{"formula": "Br1 F2 Ge1 Na1", "sg": "P2_1/m", "xc": "PET-MAD-S 1.6 (machine-learned potential)", "volume [Å³/atom]": 19.3}
{"formula": "Ag2 Cd3 Mg1 Sc6", "sg": "I4mm", "xc": "PBEsol", "volume [Å³/atom]": 20.7}
{"formula": "Ta3MoRh2Co2", "sg": "Fmm2", "xc": "PBEsol", "volume [Å³/atom]": 14.3}
{"formula": "Bi2 S3", "sg": "P31c", "xc": "PBEsol", "volume [Å³/atom]": 24.8, "experiment": "Bi2 S3 (Pnma): volume = 24.91 Å³/atom (diffraction)"}
{"formula": "Be3 Cd1 Te4", "sg": "I-42m", "xc": "r2SCAN", "volume [Å³/atom]": 25.5}
{"formula": "B1 Co1 Mg1", "sg": "P4/nmm", "xc": "MACE-MPA-0 (machine-learned potential)", "volume [Å³/atom]": 11.5}
{"formula": "Ag4 Au4 Pt1", "sg": "I4/mmm", "xc": "r²SCAN+D3(BJ)-ATM", "volume [Å³/atom]": 16.9}
{"formula": "Co1 Fe4 Mn2", "sg": "C2", "xc": "PBEsol", "remark": "doubtful: it relaxed to a cell whose proportions differ from the given one's by over 8%", "volume [Å³/atom]": 10.3}
{"formula": "Cu2 Hf1 Se5 Sr2", "sg": "C2/m", "xc": "r2SCAN", "volume [Å³/atom]": 23.4}
{"formula": "Co5 Fe1 Ni12", "sg": "Cmmm", "xc": "MEAM (force field)", "volume [Å³/atom]": 11.0}
{"formula": "C49 TiSi2", "sg": "Cmcm", "xc": "r2SCAN", "volume [Å³/atom]": 14.2, "experiment": "TiSi2 (Fddd): volume = 14.14 Å³/atom (diffraction)"}
{"formula": "N4 Nb1 Zr4", "sg": "I4/m", "xc": "PET-MAD-S 1.6 (machine-learned potential)", "volume [Å³/atom]": 13.1}
{"formula": "ordered GaP0.25Sb0.75", "sg": "P-43m", "xc": "rSCAN", "remark": "doubtful: the cell isn't fully relaxed", "volume [Å³/atom]": 26.5}
{"formula": "Cr1 La2 O6", "sg": "C2/c", "xc": "HSE06", "volume [Å³/atom]": 14.2, "experiment": "volume = 14.26 Å³/atom (diffraction)"}
{"formula": "Fe1 Sb1 Te1", "sg": "P2_1/c", "xc": "PBEsol", "volume [Å³/atom]": 19.8}
{"formula": "Hf1 Se2 Ta1 Te2", "sg": "C2/m", "xc": "r²SCAN+D3(BJ)-ATM", "volume [Å³/atom]": 26.4}